hexagonal La3CuAl3Si2 [P-62m]; MS1; density of states within about 0.2 eV of the Fermi level: 0.494 states/eV per atom
CaAgCu [P4/nmm], on the lattice of CaMgCu; PBEsol; density of states within about 0.2 eV of the Fermi level: 0.475 states/eV per atom; Drude plasma energy (mean over directions): 4.439 eV; Drude plasma energy (in the basal plane): 5.025 eV; Drude plasma energy (along c): 2.936 eV; resistivity times mean free path, ρλ (mean over directions): 17.90 10⁻¹⁶ Ω m²; resistivity times mean free path, ρλ (in the basal plane): 14.15 10⁻¹⁶ Ω m²
Ta2Ru [I4/mmm]; HSE06; density of states within about 0.2 eV of the Fermi level: 0.583 states/eV per atom; mean Fermi velocity: 4.806 10⁵ m/s
rhombohedral SnSe2 (tin diselenide) [R3m]; rVV10 (remark: doubtful: it relaxed to a cell whose proportions differ from the given one's by over 8%); density of states within about 0.2 eV of the Fermi level: 0.454 states/eV per atom; mean Fermi velocity: 6.117 10⁵ m/s
Al4AsSbBi2 [P2/m]; PBEsol (remark: doubtful); density of states within about 0.2 eV of the Fermi level: 0.468 states/eV per atom
Y2Zr3Zn2 [R3m]; r²SCAN+SOC (remark: doubtful: the average over energy may be far from the value at the Fermi level itself, and can even change the other way); density of states within about 0.2 eV of the Fermi level: 0.493 states/eV per atom
hexagonal BaAu [P6_3/mmc], using the BaIr cell parameters; WC; density of states within about 0.2 eV of the Fermi level: 0.795 states/eV per atom; mean Fermi velocity: 4.133 10⁵ m/s
tetragonal Au3Zn [P4/mmm]; HISS; density of states within about 0.2 eV of the Fermi level: 0.231 states/eV per atom; mean Fermi velocity: 12.64 10⁵ m/s
cubic LiPd2Sn [Fm-3m], using the ZrPd2Sn cell parameters; r2SCAN; density of states within about 0.2 eV of the Fermi level: 0.429 states/eV per atom; mean Fermi velocity: 8.395 10⁵ m/s
hexagonal CaHfCu4Al2 [P-6m2]; r2SCAN; density of states within about 0.2 eV of the Fermi level: 0.433 states/eV per atom
tetragonal MoNi [P4/mmm]; r2SCAN; density of states within about 0.2 eV of the Fermi level: 1.079 states/eV per atom; mean Fermi velocity: 3.930 10⁵ m/s; Drude plasma energy (mean over directions): 6.855 eV; Drude plasma energy (in the basal plane): 7.352 eV; Drude plasma energy (along c): 5.733 eV; resistivity times mean free path, ρλ (mean over directions): 5.677 10⁻¹⁶ Ω m²
Y2Ir2Cu [Immm]; HLE17; density of states within about 0.2 eV of the Fermi level: 0.484 states/eV per atom
L12 FePd3, at a pressure of 2.5 GPa; r²SCAN+rVV10; density of states within about 0.2 eV of the Fermi level: 0.601 states/eV per atom; mean Fermi velocity: 3.951 10⁵ m/s; spin polarisation near the Fermi level: -47.14 %; largest spin moment on one atom: 3.488 μB; vs experiment: FePd3 (ordered AuCu3 type, Pm-3m) at ambient pressure: ordered moment = 2.73 μB (for Fe)
RhNiCu [P4mm]; LDA; density of states within about 0.2 eV of the Fermi level: 1.586 states/eV per atom; spin polarisation near the Fermi level: -12.27 %; largest spin moment on one atom: 0.486 μB
hexagonal La2Ni3Ge [P-6m2], (0001) in-plane biaxial strain of -0.5%; LDA; density of states within about 0.2 eV of the Fermi level: 0.654 states/eV per atom; energy relative to the unstrained cell: 0.535 meV/atom; mean in-plane stress, positive in tension: -0.955 GPa
L12 TaRh3; HISS+SOC; density of states within about 0.2 eV of the Fermi level: 0.291 states/eV per atom; mean Fermi velocity: 7.465 10⁵ m/s
tetragonal LaCu2Au [P4/mmm]; HSE06; density of states within about 0.2 eV of the Fermi level: 0.480 states/eV per atom; mean Fermi velocity: 6.053 10⁵ m/s; shear modulus (Hill average): 9.62 GPa; Young's modulus (Hill average): 27.45 GPa; elastic constant C11: 82.87 GPa; elastic constant C12: 66.15 GPa
tetragonal GeHf2SiSb2 [P-4m2], using the GeNb2SiSb2 cell parameters; r²SCAN+D3(BJ); density of states within about 0.2 eV of the Fermi level: 0.283 states/eV per atom
tetragonal ordered W0.5Mo0.5Ru [P4/mmm]; SOGGA; density of states within about 0.2 eV of the Fermi level: 0.999 states/eV per atom; mean Fermi velocity: 5.284 10⁵ m/s
hexagonal FeGa2Si [P6_3/mmc], using the FeAl2Si cell parameters; WC; density of states within about 0.2 eV of the Fermi level: 0.384 states/eV per atom
orthorhombic V2H (divanadium hydride) [C222], using the Ta2H cell parameters; SCAN; density of states within about 0.2 eV of the Fermi level: 0.861 states/eV per atom; mean Fermi velocity: 2.536 10⁵ m/s
Cd4SSe2Te [C2/m]; HSE06; density of states within about 0.2 eV of the Fermi level: 0.058 states/eV per atom
orthorhombic W3NbC4 [Amm2]; HSE12s+SOC; density of states within about 0.2 eV of the Fermi level: 0.339 states/eV per atom
beta-tungsten; AM05 (remark: doubtful); density of states within about 0.2 eV of the Fermi level: 0.361 states/eV per atom